Simulation summary

[AM05] orthorhombic SnGe₂O₆ (C222, no. 21): theoretical smallest direct gap = 2.306 eV
[LDA] trigonal MgSnZnO₃ (P3m1, no. 156): hole mass (harmonic mean over directions) = 3.288 m_e
[PBEsol] cubic CoFe (Pm3̄m, no. 221), uniaxial strain ε = +3% along [111]: density of states within about 0.2 eV of the Fermi level = 0.752 states/eV per atom, spin polarisation near the Fermi level = -63.18 %, largest spin moment on one atom = 2.712 μB, energy relative to the unstrained cell = 9.554 meV/atom, uniaxial stress, positive in tension = 9.323 GPa [experiment: unstrained CoFe (Pm-3m): ordered moment = 2.8 μB (for Fe, ordered alloy, approximate, neutron diffraction and magnetization)]
[PET-MAD-S 1.6 (machine-learned potential)] cubic AlSb (F4̄3m, no. 216), uniaxial strain ε = -0.8% along [110] (remark: without LO-TO splitting): top optical phonon = 307 cm⁻¹ [experiment: unstrained AlSb (F-43m): highest zone-centre phonon = 319 cm⁻¹ (infrared reststrahlen reflectivity)]
[MACE-MPA-0 (machine-learned potential)] monoclinic GeSn₆C (Pm, no. 6): lowest optical phonon at the zone centre (negative if imaginary) = 33.40 cm⁻¹
[vdW-DF] orthorhombic AuCuZn₂Si₂ (F222, no. 22): density of states within about 0.2 eV of the Fermi level = 0.332 states/eV per atom
[PW91] Ruddlesden-Popper Sr₂TiO₄, biaxial ε_∥ = +2%, (110) plane: energy relative to the unstrained cell = 8.551 meV/atom, mean in-plane stress, positive in tension = 4.712 GPa
[PBE] trigonal WMoN₂ (P3̄m1, no. 164), [11̄00], [0001] shear strain component = +1.5%: density of states within about 0.2 eV of the Fermi level = 0.433 states/eV per atom, mean Fermi velocity = 7.413 10⁵ m/s
[PBEsol] monoclinic TaW₂MoP₄ (Cm, no. 8), biaxial ε_∥ = -0.8%, (001) plane: longest distance from W to its first shell of neighbours = 2.473 Å, strain normal to the (001) plane = 0.593 %
[revPBE] B2 RuZr: density of states within about 0.2 eV of the Fermi level = 0.304 states/eV per atom, mean Fermi velocity = 5.873 10⁵ m/s
[r2SCAN+rVV10] trigonal Ti₂PtS₂Se₄ (P3m1, no. 156), at the lattice parameters of Sn₂PtS₂Se₄ (remark: doubtful): density of states within about 0.2 eV of the Fermi level = 0.199 states/eV per atom
[PBE+D3] hexagonal InGaGe (P6₃/mmc, no. 194) (remark: doubtful): density of states within about 0.2 eV of the Fermi level = 0.385 states/eV per atom
[PBEsol] monoclinic WC₃O₈ (C2, no. 5), pressure: 4 GPa: lattice constant a = 5.466 Å, lattice constant b = 5.951 Å, lattice constant c = 6.624 Å, density = 5.363 g/cm³, mean distance to the nearest neighbour = 1.432 Å, shortest distance from W to its first shell of neighbours = 1.954 Å
[PBE] TiWS₂Se₂, 2D slab: density of states within about 0.2 eV of the Fermi level = 0.587 states/eV per atom
[PET-MAD-S 1.6 (machine-learned potential)] tetragonal Ca₂ZnN₂ (I4/mmm, no. 139), uniaxial strain ε = -2.4% along [110]: volume = 15.7 Å³ per atom [experiment: unstrained Ca2ZnN2 (I4/mmm): volume = 16.26 Å³/atom (diffraction)]
[BLYP] Ni3Fe (Pmmn) (remark: doubtful: it includes the strain energy of another functional's geometry): energy relative to the Pm-3m structure = 15.10 meV/atom